First-principles data

| Crystal | Symmetry | Case | observed | Method | Remark | Result |
|---|---|---|---|---|---|---|
| CdCl2 | R-3m | - | band gap 6.4 eV (single crystal, near-normal-incidence reflectance) | DFT-LDA | - | calculated band gap E$_{g}$ 3.08 eV |
| Lu$_{2}$Zn$_{17}$ | R$\bar{3}$m | - | a = 8.922, c = 13.102 Å (diffraction structure determination) | DFT (PBE) | - | ρ$_{calc}$ 8.034 g/cm³; mean NN distance 2.619 angstrom; a-axis lattice constant 8.932 angstrom; cell length c 13.12 angstrom; average of the 19 shortest interatomic distances from the Lu site 3.261 angstrom |
| niobium trialuminide (NbAl$_{3}$) | I4/mmm | - | - | DFT (PBEsol) | doubtful: it includes the strain energy of another functional's geometry | ΔE$_{f}$ -0.35 eV per atom |
| silver metaborate (AgBO$_{2}$) | P2$_{1}$/c | - | - | DFT (PBEsol) | - | average of the 4 shortest interatomic distances from the Ag site 2.416 angstrom |
| ferric antimonate (FeSbO$_{4}$) | Cmmm | +2.4% uniaxial strain parallel to [010] | - | r2SCAN meta-GGA | - | frequency of the highest optical mode at Γ in the computed cell 741.6 cm⁻¹; largest on-site spin moment 3.934 Bohr magnetons; E$_{strain}$ 4.651 meV atom⁻¹; uniaxial normal stress (compression negative) 5.379 GPa |
| VBrCl | Cm | - | - | PBE+D3(BJ) | - | a-axis lattice constant 6.047 angstrom; b 3.676 angstrom; cell length c 6.009 angstrom; ρ$_{calc}$ 4.138 g/cm³; mean NN distance 2.510 angstrom; conventional unit cell angle β 91.80 deg |
| VMoS$_{3}$Se | P3m1 | - | - | r2SCAN+rVV10 | - | magnetic moment 0.16 μB per atom |
| MgSiAs2 | Pna21 | - | - | DFT-LDA | - | volume per atom 23.0 Å³/atom |
| KLuS2 | R-3m | at 1 GPa | - | r2SCAN meta-GGA | - | reciprocal of the direction-averaged inverse hole effective mass 0.523 m_e |
| Sc$_{2}$Y$_{2}$AlN$_{5}$ | R3m | - | - | r2SCAN meta-GGA | - | calculated lowest direct band-gap energy E$_{dir}$ 1.404 eV |
| AlB$_{3}$N$_{4}$ | P$\bar{6}$m2 | - | - | r2SCAN meta-GGA | - | effective mass of electrons 0.90 m_e |
| CoAl | P213 | +1.5% biaxial strain in the (111) plane | - | PET-MAD-S 1.6 (machine-learned potential) | - | volume per atom 12.0 Å³/atom |
| GaAlO$_{3}$ | R$\bar{3}$c | - | - | DFT-LDA | doubtful: it includes the strain energy of another functional's geometry | ΔE$_{f}$ -2.65 eV per atom |
| CrBr3 | - | sheet, +0.5% biaxial strain in its plane | - | HSE06 hybrid DFT | - | magnetic moment 0.75 μB per atom |
| W$_{3}$MoSe$_{4}$Te$_{4}$ | Pmm2 | biaxially strained by +3% in the (010) plane | - | PBE0@PBE | - | calculated band gap E$_{g}$ 1.56 eV |
| H$_{4}$MnO$_{2}$Br$_{2}$ | C2/m | +1% uniaxial strain parallel to [010] | - | r2SCAN meta-GGA | not the ground state; doubtful | effective mass of electrons 1.87 m_e |